{"compound": "Lu2SbTe", "space_group": "#160", "method": "rSCAN", "density of states N(E) averaged over approximately EF ± 0.2 eV [states/eV per atom]": 0.549, "average vF [10⁵ m/s]": 3.839}
{"compound": "PbLi2GeSeS3", "space_group": "#8", "method": "PBEsol", "isotropic aggregate VS [km s⁻¹]": 2.046, "θD from the mean sound velocity [K]": 246.6}
{"compound": "ordered Mg0.5Cd2.5Zn2Sn", "space_group": "#139", "method": "PET-OMAD-S (machine-learned potential)", "average volume per atom [Å^3/atom]": 19.7}
{"compound": "SnCuCoTi", "space_group": "#216", "method": "r2SCAN", "calculated density [g/cm^3]": 8.452, "average nearest-neighbor distance [Å]": 2.642, "length of lattice vector a [Å]": 6.102, "⟨dNN⟩ (Co site, 8-fold coordination) [Å]": 2.642}
{"compound": "Li4CuBr5", "space_group": "R3m", "method": "r2SCAN", "length of lattice vector a [Å]": 4.098, "unit-cell parameter c [Å]": 50.26, "calculated density [g/cm^3]": 3.345, "average nearest-neighbor distance [Å]": 2.502}
{"compound": "Zn6SnO8", "space_group": "Fm-3m", "method": "optPBE-vdW", "elastic constant C44 [GPa]": 69.85, "VRH Poisson's ratio": 0.329, "longitudinal acoustic velocity (polycrystalline average) [km s⁻¹]": 5.679, "isotropic aggregate VS [km s⁻¹]": 2.868, "θD from the mean sound velocity [K]": 427.4}
{"compound": "Ba2CN2O", "space_group": "R-3m", "method": "MACE-MPA-0 (machine-learned potential)", "elastic constant C44 [GPa]": 6.40, "VRH Poisson's ratio": 0.436, "longitudinal acoustic velocity (polycrystalline average) [km s⁻¹]": 4.030, "isotropic aggregate VS [km s⁻¹]": 1.357, "θD from the mean sound velocity [K]": 167.0}
{"compound": "zinc-blende BeSe", "space_group": "F-43m", "system": "-1.5% biaxial strain in the (001) plane", "observed": "BeSe (F-43m): highest zone-centre phonon = 501 cm⁻¹ (film, Raman scattering)", "method": "r2SCAN", "remark": "without LO-TO splitting", "top zone-centre optical mode [cm⁻¹]": 506}
{"compound": "B2PAs", "space_group": "#122", "system": "+1.6% biaxial strain in (100), no Poisson relaxation", "method": "GFN1-xTB (tight binding)", "computed smallest direct gap [eV]": 1.625}
{"compound": "Al2Ga2BAs5", "space_group": "#160", "system": "(10-10) biaxial strain, ε = +1%", "method": "PET-OMat-S+D3(BJ) (machine-learned potential)", "lowest ω_opt(Γ) (< 0 if imaginary) [cm⁻¹]": 43.13}
{"compound": "ordered Mg0.4Cd0.4Hg0.2S", "space_group": "#44", "method": "MACE-MPA-0 (machine-learned potential)", "remark": "without LO-TO splitting", "top zone-centre optical mode [cm⁻¹]": 330}
{"compound": "Bi2MnTiBaO", "space_group": "#47", "method": "r2SCAN", "remark": "doubtful; without LO-TO splitting", "top zone-centre optical mode [cm⁻¹]": 375}
{"compound": "BiRb3Se4", "space_group": "#217", "method": "GW (G0W0 from PBE)", "computed band gap [eV]": 2.17}
{"compound": "SnBi3", "space_group": "Pmm2", "method": "PBEsol", "θD from the mean sound velocity [K]": 97.48}
{"compound": "Tl5CuY", "space_group": "#123", "system": "with the lattice vectors of YCuIn5", "method": "r2SCAN", "remark": "without LO-TO splitting", "top zone-centre optical mode [cm⁻¹]": 157}
{"compound": "InHgPSe", "space_group": "#160", "method": "HSE06", "computed band gap [eV]": 0.64}
{"compound": "AlGa4YP6", "space_group": "#156", "method": "PBEsol", "computed band gap [eV]": 1.03}
{"compound": "ordered In0.5Ga0.5P0.75Sb0.25", "space_group": "#38", "method": "HSE06", "computed band gap [eV]": 0.28}
{"compound": "Ba3SSe2", "space_group": "Immm", "method": "PBEsol", "average volume per atom [Å^3/atom]": 34.0}
{"compound": "PbSiTeO6", "space_group": "#149", "method": "r2SCAN", "average volume per atom [Å^3/atom]": 13.1}
{"compound": "PdNa2O2", "space_group": "#166", "method": "PBEsol", "lowest ω_opt(Γ) (< 0 if imaginary) [cm⁻¹]": 125.4}
{"compound": "Cu4NiRu", "space_group": "#123", "method": "HSEsol+SOC", "density of states N(E) averaged over approximately EF ± 0.2 eV [states/eV per atom]": 0.433}
{"compound": "TlKGe", "space_group": "#187", "method": "PBEsol", "computed band gap [eV]": 0.00}
{"compound": "KClF6", "space_group": "#148", "system": "uniaxially strained by +0.75% along [11-20]", "method": "PBEsol", "average volume per atom [Å^3/atom]": 14.8}